DFT results

* UPt (Cmcm): PBEsol+SOC (remark: doubtful: this method may have relaxed the cell to another structure than the given one) largest spin moment on one atom 0.404 μB
* NaMgCuF₆ (P312, no. 149), (112̄0)-oriented surface, 10.3 Å thick: HISS (remark: doubtful: the run may have ended in a false, metastable or unconverged electronic or spin state) largest spin moment on one atom 1.351 μB
* BaYb₂NiO₅, (100)-oriented film, thickness ≈ 7 Å: r2SCAN (remark: 4f moments left out) largest spin moment on one atom 1.631 μB
* ordered Ba₀.₅Sr₀.₅V₂MoO₈ (C2/m, no. 12): HSE06 largest spin moment on one atom 1.464 μB
* NiTe2V2O10 (P-1): MS1 largest spin moment on one atom 1.627 μB
* ZnMoF6 (C2/m), sheet, 1 layer: HSE06+SOC largest spin moment on one atom 1.735 μB, largest orbital moment on one atom, in size 0.126 μB
* Rb₂NaErF₆ (Fm3̄m, no. 225): TASK largest spin moment on one atom 2.829 μB
* Ag₂FeGeSe₄ (Pm, no. 6): r2SCAN+rVV10 largest spin moment on one atom 3.378 μB
* NiC₂N₂S₂ (C2/m, no. 12): r2SCAN largest spin moment on one atom 1.490 μB [experimental value: ordered moment 1.75 μB (for Ni, 1.5 K, neutron powder diffraction)]
* CdCo₂F₆ (P3̄1m, no. 162): BLYP largest spin moment on one atom 2.656 μB
* Ba₃Cr₂S₆ (R3̄c, no. 167): PBEsol (remark: not the ground state) largest spin moment on one atom 2.791 μB
* Cu₂MnGaSe₄ (I4̄2m, no. 121): HSE03 largest spin moment on one atom 4.291 μB
* ilmenite NiTiO3 (R-3): r2SCAN largest spin moment on one atom 1.643 μB, median energy of the optical transitions 6.043 eV [experimental value: ordered moment 2.3 μB (for Ni, neutron diffraction)]
* Sr₂CoO₂Br₂ (I4/mmm, no. 139): HISS largest spin moment on one atom 2.660 μB
* AgTl2VCl6, (10-10) film, about 12 Å thick (on the ordered crystal's own axes), with F for the outermost Cl: HSE06 largest spin moment on one atom 1.545 μB
* Ca2VO4 (Pbam), (010) surface, 13.7 Å film: r2SCAN largest spin moment on one atom 0.854 μB
* wolframite-type NiMoO₄, chromium atom occupying a nickel lattice site (CrNi), 1/4 substitution: r2SCAN (remark: not the ground state; doubtful) largest spin moment on one atom 2.486 μB
* CoNiCuSi (F-43m): PBEsol (remark: doubtful) largest spin moment on one atom 0.000 μB, spin polarisation near the Fermi level -0.96 %
* Cs₂OsCl₅Br (I4mm, no. 107): HSE06 largest spin moment on one atom 1.576 μB
* FrVTe₂ (C2/c, no. 15), (001)-oriented surface, 8.5 Å thick: HISS largest spin moment on one atom 2.285 μB
* DyAgCu₄ (F4̄3m, no. 216): PBEsol+U largest spin moment on one atom 4.427 μB
* Ta₂WVS₈ (P3m1, no. 156), neutral vanadium on the tantalum site (site 1 of 2), 36-atom supercell: r2SCAN+D3(BJ) largest spin moment on one atom 1.466 μB
* Ni₆V₆O₂₀Cl (C2, no. 5): r2SCAN largest spin moment on one atom 1.675 μB
* CsHSe (R3m), neutral H interstitial, 36-atom cell: PBEsol (remark: doubtful: two programs disagree under PBEsol) largest spin moment on one atom 0.294 μB
* KVS₂O₈ (R3̄, no. 148): PBEsol largest spin moment on one atom 1.619 μB
* KGdS₂ (R3̄m, no. 166), (112̄0)-oriented surface, 4.0 Å thick: HISS largest spin moment on one atom 7.009 μB
* Ca₁₄Mg₄SN₁₁ (P1, no. 1): optB86b-vdW largest spin moment on one atom 0.107 μB
* CePd₂Al₂ (Cmme, no. 67), silver atom occupying a palladium lattice site (AgPd) (4-fold site), 1/12 substitution: PBEsol largest spin moment on one atom 0.447 μB, density of states within about 0.4 eV of the Fermi level 2.075 states/eV per atom, spin polarisation near the Fermi level 38.03 %
* TlMo2O2Cl7 (P-1), neutral Mo interstitial, 24-atom cell: PBEsol (remark: doubtful: the result may have an error that comes from the set-up or the analysis) largest spin moment on one atom 1.488 μB
* KH3Cu2P2O8F2 (C2/m): MS-B86bl largest spin moment on one atom 0.727 μB
* CsScCdCl6 (P312), neutral Cl vacancy, 27-atom cell: r2SCAN+D3(BJ) (remark: doubtful: the cell's symmetry or starting geometry may have kept it from a lower structure) largest spin moment on one atom 0.308 μB
* KCrS2 (P-3m1), (11-20) surface, 7.2 Å film: mBEEF largest spin moment on one atom 3.168 μB